DFT results

r2SCAN+D3(BJ) gives antimony at the tellurium position (Sb_Te) in ordered WSe1.5Te0.5 (space group P2/m) (1 out of 4) a unit-cell edge length a of 5.800 Å, a b lattice parameter of 3.348 Å, a c of 13.42 Å, a mean distance between the dopant and its 3 nearest neighbours of 2.756 Å and a lattice volume change on a per-atom basis of -0.312 %.
Experiment gives KTlCl4 (I41/a) a = 6.892, c = 15.327 Å (diffraction). PBEsol gives KTlCl4 (space group I41/a) a unit-cell edge length a of 6.914 Å, a c of 15.12 Å, a mass density of 3.540 g cm⁻³, a mean NN distance of 2.575 Å and an avg. distance from K to its 8 NNs of 3.207 Å.
r2SCAN predicts that zirconium at the gold position (Zr_Au) in alpha-TiAu (with 12.5% zirconium) has a unit-cell edge length a of 3.359 Å, a c of 6.069 Å, a mean distance between the dopant and its 14 nearest neighbours of 3.033 Å and a lattice volume change on a per-atom basis of 1.702 %.
r2SCAN+D3(BJ) gives HfVS2Se2 (space group Pm) a unit-cell edge length a of 5.963 Å, a b lattice parameter of 3.518 Å, a c of 6.101 Å, a mass density of 5.858 g cm⁻³, a mean NN distance of 2.465 Å and a cell angle beta (conventional cell) of 90.14 deg.
PBEsol predicts that copper at the nickel position (Cu_Ni) in YbNi4Cd (space group F-43m) (1 out of 16) has a unit-cell edge length a of 6.903 Å, a mean distance between the dopant and its 6 nearest neighbours of 2.458 Å and a lattice volume change on a per-atom basis of 0.467 %.
r2SCAN gives indium at the tin position (In_Sn) (site 1 of 3) in Ir5Sn7 (space group I4mm) (1 out of 21) a unit-cell edge length a of 8.568 Å, a c of 6.518 Å, a mean distance between the dopant and its 5 nearest neighbours of 2.782 Å and a lattice volume change on a per-atom basis of 0.004 %.
r2SCAN predicts that FrAu3Se2 (space group P-3m1) has a unit-cell edge length a of 6.483 Å and a c of 5.335 Å.
r2SCAN gives CoAu3Al6 (space group P3m1) a unit-cell edge length a of 4.238 Å and a c of 10.46 Å.
r2SCAN+D3(BJ) gives At2Br (space group C2) a unit-cell edge length a of 7.568 Å, a b lattice parameter of 4.799 Å, a c of 14.23 Å, a mass density of 6.456 g cm⁻³, a mean NN distance of 2.858 Å and a cell angle beta (conventional cell) of 95.73 deg.
PBEsol gives manganese at the nickel position (Mn_Ni) in YRh2NiB (space group P2/m) (1 out of 6) a unit-cell edge length a of 3.970 Å, a b lattice parameter of 4.157 Å, a c of 4.158 Å, a mean distance between the dopant and its 2 nearest neighbours of 2.004 Å and a lattice volume change on a per-atom basis of 0.600 %.
r2SCAN predicts that In2AlAsSb2 (space group Pm) has a unit-cell edge length a of 7.663 Å, a b lattice parameter of 4.428 Å and a c of 10.83 Å.
r2SCAN predicts that Ag substituting for Ni in Ni4CuIn (space group F-43m) (1 in 16) (remark: not the ground state; doubtful) has a unit-cell edge length a of 6.729 Å, a mean distance between the dopant and its 6 nearest neighbours of 2.483 Å and a lattice volume change on a per-atom basis of 2.968 %.
In the lab, ScAl (Pm-3m) shows a = 3.45 Å (CsCl type, 298 K). r2SCAN predicts that B2 ScAl (space group Pm-3m) has a unit-cell edge length a of 3.372 Å, a mass density of 3.115 g cm⁻³, a mean NN distance of 2.920 Å and an avg. distance from Sc to its 8 NNs of 2.920 Å.
r2SCAN predicts that tin at the germanium position (Sn_Ge) (3-fold site) in ZrGe2N4 (space group R3m) (1 out of 8) has a unit-cell edge length a of 6.082 Å, a c of 15.19 Å, a mean distance between the dopant and its 3 nearest neighbours of 2.044 Å and a lattice volume change on a per-atom basis of 1.685 %.
As measured, BaSrTa2O7 (Immm) has a = 3.994, b = 7.843, c = 20.161 Å (diffraction, on the paper's own axes). r2SCAN predicts that BaSrTa2O7 (space group Immm) has a unit-cell edge length a of 3.993 Å, a b lattice parameter of 7.838 Å and a c of 20.30 Å.
r2SCAN predicts that Zn substituting for Ag (site 3 of 3) in Ag3Cu (space group P4/nmm) (1 in 24) has a unit-cell edge length a of 2.880 Å, a c of 15.18 Å, a mean distance between the dopant and its 13 nearest neighbours of 2.810 Å and a lattice volume change on a per-atom basis of -0.658 %.
r2SCAN gives Al4N3P (space group Pm) a unit-cell edge length a of 5.286 Å, a b lattice parameter of 3.275 Å and a c of 5.751 Å.
Experiment gives ErFe2Ge2 (I4/mmm) a = 3.941, c = 10.414 Å (ThCr2Si2 type, powder, X-ray diffraction). PBEsol predicts that ThCr2Si2-type ErFe2Ge2 (space group I4/mmm) has a unit-cell edge length a of 3.917 Å, a c of 10.07 Å, a mass density of 9.120 g cm⁻³, a mean NN distance of 2.464 Å and a minimum atomic pair distance r_min of 2.317 Å.
In the lab, YVO4 (I41/amd) shows a = 7.118, c = 6.289 Å (diffraction) and a density of 4.22 g/cm³ (298 K). PBEsol predicts that zircon-type YVO4 has a unit-cell edge length a of 7.108 Å, a c of 6.246 Å, a mass density of 4.290 g cm⁻³, a mean NN distance of 1.806 Å and an avg. distance from V to its 4 NNs of 1.710 Å.
r2SCAN predicts that boron at the carbon position (B_C) (site 1 of 4) in ordered Ge2.75Si0.25C (space group Pm) (1 out of 8) has a unit-cell edge length a of 8.557 Å, a b lattice parameter of 3.534 Å, a c of 8.804 Å, a mean distance between the dopant and its 4 nearest neighbours of 2.085 Å and a lattice volume change on a per-atom basis of 0.470 %.
r2SCAN gives arsenic at the silicon position (As_Si) (14-fold site) in Ti2NbSi6 (space group C222) (1 out of 24) a unit-cell edge length a of 4.752 Å, a b lattice parameter of 8.204 Å, a c of 6.573 Å, a mean distance between the dopant and its 14 nearest neighbours of 2.858 Å and a lattice volume change on a per-atom basis of 0.387 %.
HSE06 gives AuPO4 (space group I-4) a unit-cell edge length a of 5.918 Å, a c of 4.341 Å, a mass density of 6.378 g cm⁻³, a mean NN distance of 1.612 Å and an avg. distance from P to its 4 NNs of 1.539 Å.
r2SCAN gives nickel at the copper position (Ni_Cu) in YCu4Al2 (space group I4/mmm) (1 out of 16) a unit-cell edge length a of 6.340 Å, a c of 5.106 Å, a mean distance between the dopant and its 11 nearest neighbours of 2.687 Å and a lattice volume change on a per-atom basis of -0.422 %.
r2SCAN predicts that arsenic at the tellurium position (As_Te) (3-fold site) in Rb2Cu2HfTe4 (space group C2/m) (with 4.17% arsenic) has a unit-cell edge length a of 15.70 Å, a b lattice parameter of 4.196 Å, a c of 8.577 Å, a mean distance between the dopant and its 3 nearest neighbours of 2.544 Å and a lattice volume change on a per-atom basis of -0.587 %.
r2SCAN gives platinum at the silver position (Pt_Ag) in chalcopyrite AgAlS2 (space group I-42d) (1 out of 8) a unit-cell edge length a of 5.725 Å, a c of 10.24 Å, a mean distance between the dopant and its 4 nearest neighbours of 2.437 Å and a lattice volume change on a per-atom basis of -1.226 %.
r2SCAN predicts that GaAlNAs (space group P2221) has a unit-cell edge length a of 5.029 Å, a b lattice parameter of 5.040 Å and a c of 5.063 Å.
r2SCAN gives cobalt at the ruthenium position (Co_Ru) (next to 11 Cu and 1 Ru) in Ru3Cu8 (space group C2/m) (1 out of 9) a unit-cell edge length a of 8.075 Å, a b lattice parameter of 3.724 Å, a c of 9.339 Å, a mean distance between the dopant and its 12 nearest neighbours of 2.557 Å and a lattice volume change on a per-atom basis of 0.204 %.
r2SCAN predicts that Ra substituting for Cs in Cs2ThBrI5 (space group I4mm) (1 in 8) has a unit-cell edge length a of 8.641 Å, a c of 11.69 Å, a mean distance between the dopant and its 12 nearest neighbours of 4.128 Å and a lattice volume change on a per-atom basis of -0.429 %.
r2SCAN predicts that Cu6TaNbSe8 (space group I-4m2) has a unit-cell edge length a of 8.011 Å and a c of 11.33 Å.
r2SCAN+D3(BJ) predicts that Cl substituting for S (site 3 of 5) in Hf3S5Te (space group P3m1) (1 in 20) has a unit-cell edge length a of 3.671 Å, a c of 18.20 Å, a mean distance between the dopant and its 3 nearest neighbours of 2.674 Å and a lattice volume change on a per-atom basis of -0.168 %.
HSE06 predicts that CaLa2ZrO6 (space group P21/c) has a unit-cell edge length a of 5.779 Å, a b lattice parameter of 6.002 Å, a c of 10.16 Å, a mass density of 5.772 g cm⁻³, a mean NN distance of 2.171 Å and a cell angle beta (conventional cell) of 124.5 deg.
r2SCAN+D3(BJ) predicts that antimony at the tin position (Sb_Sn) in HfTaSn2S8 (space group C2/m) (1 out of 4) has a unit-cell edge length a of 24.46 Å, a b lattice parameter of 3.576 Å, a c of 6.215 Å, a mean distance between the dopant and its 6 nearest neighbours of 2.603 Å and a lattice volume change on a per-atom basis of 0.695 %.